Compound & Space group & Case & Functional & Remark & Result & experimental value \\
\hline
Bi3SbSe2Te4 & Pm & biaxial ε∥ = -1%, (010) plane & evGW0@r2SCAN & - & computed smallest valence-to-conduction band gap at the same k-point 0.455 eV & - \\
C15 EuRh2 & - & - & WC & - & density of states within about 0.2 eV of the Fermi energy 2.583 states/eV per atom; near-EF spin polarization 76.31 %; largest local magnetic moment (spin contribution) 6.552 μ_B & - \\
TaNbVWTe8 & Cm & biaxial ε∥ = +3%, (100) plane & HSE06 hybrid DFT & - & computed bandgap energy 0.00 eV & - \\
ordered Zr0.5Ti1.5BiP & P3m1 & - & DFT (PBEsol) & - & density of states within about 0.2 eV of the Fermi energy 0.398 states/eV per atom; Voigt–Reuss–Hill shear modulus 65.66 GPa; aggregate Young's modulus Y (VRH) 165.4 GPa; elastic tensor component C11 176.0 GPa; elastic tensor component C12 76.98 GPa; elastic tensor component C13 87.16 GPa & - \\
SnTe3 & Pmmn & - & HSE06 hybrid DFT & - & computed bandgap energy 0.00 eV & - \\
Cr2CN & Pmmn & - & PET-OMat-S (machine-learned potential) & - & cell volume per atom 8.3 Å^3/atom & - \\
AlAuF6 & R-3 & - & SevenNet-l3i5 (machine-learned potential) & - & lowest zone-center optical phonon frequency (negative if imaginary) -54.21 cm^-1 & - \\
Ti2RuNiBi2 & I-42d & - & LC-ωPBE & - & computed smallest valence-to-conduction band gap at the same k-point 4.550 eV; Voigt–Reuss–Hill shear modulus 70.22 GPa; aggregate Young's modulus Y (VRH) 184.8 GPa; elastic tensor component C11 275.2 GPa; elastic tensor component C12 113.5 GPa; elastic tensor component C13 114.3 GPa & - \\
3R-silver gallium oxide & - & -0.8% uniaxial strain parallel to [0001] & TASK & doubtful & hole eff. mass (directional harmonic avg.) 0.736 m_0 & - \\
Y4O3 & I4/mmm & - & r2SCAN meta-GGA & - & E_form -2.62 eV atom⁻¹ & - \\
Cr2Te3 (chromium(III) telluride) & R-3 & - & r2SCAN meta-GGA & - & net spin moment 1.21 μB per atom & Cr2Te3 (P-31c): net moment = 0.8 μB/atom (from magnetisation measurements) \\
CoNi2In & P4/mmm & - & PBEsol+SOC & - & net spin moment 0.51 μB per atom & - \\